C5H3N3O2 (P21/c): calculated and measured properties

Volume: calculated: r2SCAN+rVV10 9.97 Å³/atom | lab: 10.40 Å³/atom (150 K, diffraction)